## In5GaAs2P4 (space group P1, #1), -3% strain along the [010] axis, no transverse cell relaxation
DFT-PBEsol results
electron effective mass: 0.05 m_e

## SnGeO4 (space group Cmmm)
MACE-MPA-0 (machine-learned potential) results
remark: without LO-TO splitting
highest zone-center phonon: 733 cm-1

## MgZnO2 (space group R3m, #160), (0001)-plane biaxial strain: +1.2%
RPBE results
volume: 12.9 Å³/atom

## YAg3Si2 (space group P6/mmm, #191)
MACE-MPA-0 (machine-learned potential) results
shear modulus (Hill average): 33.45 GPa
Young's modulus (Hill average): 89.26 GPa
elastic constant C11: 135.8 GPa
elastic constant C12: 74.01 GPa
elastic constant C13: 62.65 GPa
elastic constant C33: 138.1 GPa

## HfSi (space group Cmmm)
DFT (LDA) results
density of states within about 0.2 eV of the Fermi level: 0.475 states/eV per atom

## ZrSi3C4 (space group P3m1)
DFT-PBEsol results
electron effective mass: 0.23 m_e

## Mg2Cd3Sn3O8 (space group P4mm, #99)
DFT (LDA) results
remark: doubtful: it includes the strain energy of another functional's geometry
formation energy: -1.47 eV/atom

## SnSi5Ge6 (space group Pm, #6)
PET-OMAD-S (machine-learned potential) results
remark: without LO-TO splitting
highest zone-center phonon: 394 cm-1

## high quartz (silica), at 9 gigapascals
DFT-PBE results
remark: doubtful: it includes the strain energy of another functional's geometry
enthalpy relative to the P3121 structure: 81.70 meV/atom

## Pb4As2O (space group I4/mmm)
DFT-PBEsol results
remark: without LO-TO splitting
highest zone-center phonon: 190 cm-1

## Sn3HfF10 (space group Pmmm, #47)
DFT-PBE results
volume: 14.0 Å³/atom

## Sn3Si5 (space group P-43m)
GFN1-xTB (tight binding) results
remark: without LO-TO splitting
highest zone-center phonon: 437 cm-1

## gallium arsenide (GaAs) (space group F-43m, #216), at the lattice parameters of GaP
PW91 results
electron effective mass: 0.06 m_e
expt.: unstrained GaAs (zinc blende, F-43m): electron mass 0.067 m_e (literature value)

## Mo2SeTe3 (space group P3m1)
PBE+D3(BJ) results
calculated band gap: 0.44 eV

## GeSiO4 (space group Fmmm, #69)
DFT-r2SCAN results
electron effective mass: 0.54 m_e

## Ce2CuS4 (space group I4/mmm, #139)
DFT-PBEsol results
lattice constant a: 4.367 Å
lattice constant c: 14.74 Å
density: 5.578 g/cm³
mean distance to the nearest neighbour: 2.486 Å